Simulation summary

We ran PBEsol on Fe3PtPd2 in Pmmm and found that its volume is 13.3 Å³/atom. We ran PET-MAD-S 1.6 (machine-learned potential) on Th2Al2C3 in Pnnm and found that its volume is 15.5 Å³/atom. When Al2As4BIn in R3m is calculated with PET-OMAD-S (machine-learned potential), the volume is 21.8 Å³/atom. When AuPdTi2Zr2 in I-4m2 is calculated with HSE06, the volume is 18.6 Å³/atom. We ran PET-OMAD-S (machine-learned potential) on HfNbRh6 in P4/mmm and found that its volume is 14.5 Å³/atom. We ran EAM (force field) on CuPt6Zr in P4/mmm and found that its volume is 15.5 Å³/atom. We ran PET-OMat-S (machine-learned potential) on Se2Zr in Pca2_1 and found that its volume is 23.6 Å³/atom. When Lu6SiZn5 in Cmmm is calculated with MACE-MPA-0 (machine-learned potential), the volume is 20.9 Å³/atom. We ran r2SCAN on Ag2BaGeSe4 in I-42m and found that its volume is 26.9 Å³/atom. In experiments on Ag2BaGeSe4 (I222), the volume is 26.44 Å³/atom (diffraction). When Li3TaNb2Co3Al3 in Imm2 is calculated with r2SCAN+rVV10, the volume is 12.8 Å³/atom. We ran r2SCAN on Au2InTh in Fm-3m and found that its volume is 22.8 Å³/atom. Experimentally, it has a volume of 22.09 Å³/atom (diffraction). When Al3Cu2Pt3 in P4mm is calculated with PBEsol, the volume is 14.1 Å³/atom. We ran MS0 on AgO2Rb3STl2 in P-4m2 and found that its volume is 30.5 Å³/atom. When ordered GaTe0.25S0.75 in Cm is calculated with rVV10, the volume is 25.0 Å³/atom. When CrTa4W in P4/mmm is calculated with PBEsol, the volume is 16.2 Å³/atom. When ordered Sn0.75Si0.25O2 in C222 is calculated with MACE-MPA-0 (machine-learned potential), the volume is 12.7 Å³/atom.